{"compound": "SnSTe", "space_group": "P-3m1", "method": "optB88-vdW", "volume [Å³ per atom]": 28.4}
{"compound": "Ta4CoP", "space_group": "I422", "method": "optB88-vdW", "volume [Å³ per atom]": 15.6}
{"compound": "MgCd3SeTe3", "space_group": "Amm2", "method": "optPBE-vdW", "volume [Å³ per atom]": 34.5}
{"compound": "PbHgSnS3", "space_group": "P3m1", "method": "N12", "volume [Å³ per atom]": 23.5}
{"compound": "YScB4", "space_group": "Pmmm", "system": "1 + 1 superlattice", "method": "vdW-DF2", "volume [Å³ per atom]": 11.5}
{"compound": "ZrNi2B2", "space_group": "I4/mmm", "method": "GGA-PBEsol", "volume [Å³ per atom]": 10.1}
{"compound": "VNO2F6", "space_group": "Cmmm", "system": "at 3 GPa", "method": "optPBE-vdW", "volume [Å³ per atom]": 11.6}
{"compound": "diyttrium carbide", "space_group": "P63/mmc", "method": "r²SCAN+SOC", "volume [Å³ per atom]": 23.3, "experiment": "Y2C (R-3m): volume = 22.71 Å³/atom (diffraction)"}
{"compound": "GaAl4BAs6", "space_group": "Cm", "method": "GFN1-xTB (tight binding)", "volume [Å³ per atom]": 20.4}
{"compound": "TaO", "space_group": "R-3m", "method": "PET-MAD-S 1.6 (machine-learned potential)", "volume [Å³ per atom]": 11.0, "experiment": "TaO (Fm-3m): volume = 10.81 Å³/atom (diffraction)"}
{"compound": "HfMo3N4", "space_group": "I4/mmm", "method": "r²SCAN", "volume [Å³ per atom]": 10.5}
{"compound": "L10 MnPd", "system": "+3% uniaxial deformation along [001]", "method": "HSEsol", "volume [Å³ per atom]": 15.0, "experiment": "unstrained MnPd (P4/mmm): volume = 14.84 Å³/atom (diffraction)"}
{"compound": "Ti2Co", "space_group": "I4/mcm", "method": "HSE", "volume [Å³ per atom]": 14.6, "experiment": "Ti2Co (Fd-3m): volume = 12.70 Å³/atom (diffraction)"}
{"compound": "TaZrCGe", "space_group": "P-6m2", "method": "GGA-PBEsol", "volume [Å³ per atom]": 14.9}
{"compound": "WAlS4", "space_group": "Cmmm", "method": "optB88-vdW", "volume [Å³ per atom]": 19.2}
{"compound": "SbSeCl", "space_group": "C2/m", "system": "+2% equibiaxial strain in (100)", "method": "r²SCAN+rVV10", "volume [Å³ per atom]": 28.1}
{"compound": "ZrTiZnGa", "space_group": "I-4m2", "method": "HSE03+SOC", "volume [Å³ per atom]": 17.1}
{"compound": "HfZrRu2Bi2", "space_group": "P-4m2", "method": "r²SCAN+SOC", "volume [Å³ per atom]": 21.9}
{"compound": "trigonal silver fulminate (AgNCO)", "space_group": "R-3", "system": "at 4 GPa", "method": "HSE", "volume [Å³ per atom]": 15.2, "experiment": "AgNCO (R-3) at ambient pressure: volume = 16.27 Å³/atom (diffraction)"}
{"compound": "cuprite cuprous oxide", "system": "+1.5% uniaxial deformation along [110]", "method": "MS0", "volume [Å³ per atom]": 12.9, "experiment": "unstrained Cu2O (Pn-3m): volume = 12.96 Å³/atom (diffraction)"}
{"compound": "LiThNSe", "space_group": "R-3m", "method": "GGA-PBEsol", "volume [Å³ per atom]": 18.6}
{"compound": "Sc5AlN6", "space_group": "P2/m", "method": "GGA-PBEsol", "volume [Å³ per atom]": 10.7}
{"compound": "Ga7N2P2As3", "space_group": "R3m", "method": "GGA-PBEsol", "volume [Å³ per atom]": 18.6}
{"compound": "Na2CaHfTe4", "space_group": "P2/m", "system": "-0.8% biaxial strain in the (001) plane", "method": "PET-OMAD-S (machine-learned potential)", "volume [Å³ per atom]": 29.3}